Benchmark for apatite-type Ba5V3O12Cl

### Volume
| source | value | notes |
|---|---|---|
| r²SCAN+U | 17.92 Å³/atom | calculated |
| DFT (r2SCAN) | 17.9 Å³/atom | calculated |
| experiment | 17.83 Å³/atom | 298 K, diffraction |
| experiment | 17.76 Å³/atom | diffraction |